Calculated properties

Y$_2$PtAg [Fm$\bar{3}$m] | HSE06 hybrid DFT | lowest zone-center optical phonon frequency (negative if imaginary) 47.32 1/cm
Ti3RuZn4 [P4/mmm] | DFT (PBEsol) | lowest zone-center optical phonon frequency (negative if imaginary) 52.43 1/cm
K$_2$BaO$_2$ [P$\bar{3}$m1] | vdW-DF-cx | lowest zone-center optical phonon frequency (negative if imaginary) 72.49 1/cm
cadmium sulfide (CdS) [R3m] | r2SCAN meta-GGA | lowest zone-center optical phonon frequency (negative if imaginary) 38.55 1/cm | average ε$_∞$ 5.433 | directionally averaged long-wavelength refractive index 2.331; vs measured: CdS (P63mc): electronic permittivity = 5.27 (298 K), refractive index = 2.5 (average index)
CoCuAg8 [Cmmm], on the lattice of CoCuPt8 | PET-OMat-S (machine-learned potential) | lowest zone-center optical phonon frequency (negative if imaginary) 82.15 1/cm
CdZn$_5$Se$_6$ [P3m1] | DFT (PBEsol) | lowest zone-center optical phonon frequency (negative if imaginary) 27.64 1/cm | average κ$_L$ at 300 K 6.948 W/(m K) | lattice thermal conductivity perpendicular to the c axis at 300 K 7.827 W/(m K) | average κ$_L$ at 300 K (isotopically pure) 7.182 W/(m K); vs measured: CdZn5Se6 (alloy, F-43m): thermal conductivity = 3.946 W/(m K) (295 K, photopyroelectric diffusivity and effusivity)
KLiCu$_2$Br$_4$ [I222] | DFT (PBEsol) | lowest zone-center optical phonon frequency (negative if imaginary) 28.69 1/cm
MgCd$_2$Hg$_2$Se$_5$ [I$\bar{4}$m2] | DFT (PBEsol) | lowest zone-center optical phonon frequency (negative if imaginary) 20.39 1/cm
CuAl4 [R-3m] | DFT (PBEsol) | lowest zone-center optical phonon frequency (negative if imaginary) 92.60 1/cm
rock-salt zirconium nitride [Fm$\bar{3}$m], -2.4% biaxial strain in the (111) plane, other dimensions held | HSE06 hybrid DFT | lowest zone-center optical phonon frequency (negative if imaginary) 552.9 1/cm
Sc-Rh-Pt compound ScRhPt₂ [P4/mmm, #123], +2% uniaxial strain along [100] | HSE06 hybrid DFT | lowest zone-center optical phonon frequency (negative if imaginary) 119.5 1/cm
WRu$_3$Si$_4$ [R3], +1.5% shear strain between [11-20] and [1-100] | DFT (PBEsol) | lowest zone-center optical phonon frequency (negative if imaginary) 137.2 1/cm
RbSnInBr$_4$Cl$_2$ [C2] | r²SCAN+D3(BJ) | lowest zone-center optical phonon frequency (negative if imaginary) -27.67 1/cm | average ε$_∞$ 3.253 | directionally averaged long-wavelength refractive index 1.804
Sn$_2$PbSi [P3m1], at 3 GPa | PET-MAD-S 1.6 (machine-learned potential) | lowest zone-center optical phonon frequency (negative if imaginary) 18.70 1/cm
Cs$_2$SnCl$_3$Br [I4mm] | SevenNet-0 (machine-learned potential) | lowest zone-center optical phonon frequency (negative if imaginary) 19.23 1/cm
K2SrMgBi2 [P-4m2] | HSE06 hybrid DFT | lowest zone-center optical phonon frequency (negative if imaginary) 46.32 1/cm
Ga$_3$NAs$_2$ [I$\bar{4}$m2], +1.5% biaxial strain in the (001) plane | DFT (PBEsol) | lowest zone-center optical phonon frequency (negative if imaginary) 66.11 1/cm
TiSiC$_2$ [P$\bar{4}$m2], -2% uniaxial strain along [001] | DFT (PBEsol) | lowest zone-center optical phonon frequency (negative if imaginary) 145.3 1/cm
PtCu$_3$Al$_4$ [P4/mmm] | SOGGA | lowest zone-center optical phonon frequency (negative if imaginary) 77.62 1/cm
Cs$_2$SrGe$_2$Se$_2$S$_2$ [C2/m], on the lattice of Cs2SrSn2Se2S2 | r2SCAN meta-GGA | lowest zone-center optical phonon frequency (negative if imaginary) 25.56 1/cm
Al$_4$N$_3$P [Pmm2] | DFT (PBEsol) | lowest zone-center optical phonon frequency (negative if imaginary) 163.4 1/cm
In$_3$Ga$_2$P$_3$As$_2$ [R3m] | MACE-MPA-0 (machine-learned potential) | lowest zone-center optical phonon frequency (negative if imaginary) 35.35 1/cm
TaWIr6 [P4/mmm] | PET-OMat-S (machine-learned potential) | lowest zone-center optical phonon frequency (negative if imaginary) 102.5 1/cm
Ga$_6$P$_2$As$_3$Sb [Pmm2] | DFT (PBEsol) | lowest zone-center optical phonon frequency (negative if imaginary) 48.02 1/cm | average κ$_L$ at 300 K 19.00 W/(m K) | average κ$_L$ at 300 K (isotopically pure) 19.32 W/(m K)